Calculated properties

Compound  Space group  Case  experiment  Method  Remark  Result
Cu₂VTeS₃  No. 8  +1.5% isotropic strain within the (001) plane  -  r2SCAN+D3(BJ)  without LO-TO splitting  highest phonon wavenumber at q = 0 (without LO–TO splitting) 470 cm^-1
BAl₃P₃As  No. 25  -  -  PET-OMat-S (machine-learned potential)  -  lowest ω_opt(Γ) (< 0 if imaginary) 83.30 cm^-1; mean κ_lat (T = 300 K) 22.56 W/(m·K); mean κ_lat of the monoisotopic crystal at T = 300 K 22.64 W/(m·K)
CdIn₂GeO₆  No. 146  -  -  HSE06  -  electron band mass 0.22 m₀
Cd₂HgZnTe₄  No. 156  -  -  Stillinger-Weber (force field)  -  isotropic shear modulus μ (Hill approximation) 18.55 GPa; modulus of elasticity (Hill average) 49.02 GPa; elastic stiffness coefficient c11 75.07 GPa; elastic stiffness coefficient c12 34.83 GPa; elastic stiffness coefficient c13 30.13 GPa; elastic stiffness coefficient c33 71.26 GPa
Ti₃W₃Al₂C₄  No. 156  -  -  GAM  -  heat of formation -0.11 eV per atom
AgPSe  No. 62  -  -  PET-OMAD-S (machine-learned potential)  -  bulk modulus 58 GPa
β-gallium(II) sulfide  No. 194  +1% [112̄0] uniaxial strain  unstrained GaS (β, P63/mmc): highest zone-centre phonon 357.6 cm⁻¹ (298 K, A1g mode, Raman)  SevenNet-0+D3(BJ) (machine-learned potential)  without LO-TO splitting  highest phonon wavenumber at q = 0 (without LO–TO splitting) 330 cm^-1
cesium chloride  No. 194  -  CsCl (Pm-3m): volume 34.84 Å³/atom (diffraction)  r2SCAN  -  volume 42.8 Å3/atom
ordered AgI₀.₇₅Br₀.₂₅  No. 121  -  -  LDA  -  calculated minimum vertical band gap 0.980 eV
ZrTiAg  No. 123  -  -  EAM (force field)  -  lowest ω_opt(Γ) (< 0 if imaginary) 69.37 cm^-1
BaPdCuGa  R3m  -3% biaxial strain in the (0001) plane  -  r2SCAN  -  cell parameter a 4.258 Å; length of lattice vector c 17.17 Å; calculated density 6.969 g/cm3; average distance from each atom to its closest neighbor 2.688 Å; d_min(Pd–first shell) 2.506 Å; first-shell Pd bond distance (max.) 2.615 Å
ZnGa₂SiAs₄  No. 121  -  -  HSE06  -  cell parameter a 5.658 Å; length of lattice vector c 11.15 Å; calculated density 4.956 g/cm3; average distance from each atom to its closest neighbor 2.403 Å; d_min(Si–first shell) 2.367 Å; first-shell Si bond distance (max.) 2.367 Å